Computed values

compound, space group, functional, enthalpy of formation [eV per atom], experimental value
Au2Ge2SrTh, No. 164, DFT-PBEsol, -0.79, -
C2MgO6Yb, No. 148, DFT-r2SCAN, -2.28, -
BHgO3Zn, No. 8, r2SCAN+rVV10, -1.66, -
Lu2Sb2Zr, No. 129, r2SCAN+rVV10, -1.00, -
InBrF2, C2/m, optB86b-vdW, -1.96, -
Ti5Si3, P63/mcm, DFT-r2SCAN, -0.80, formation enthalpy -590 kJ/mol (direct reaction calorimetry)
MS2-LiB, P63/mmc, DFT-r2SCAN, -0.20, -
As2PRbZn4, No. 123, DFT-r2SCAN, -0.40, -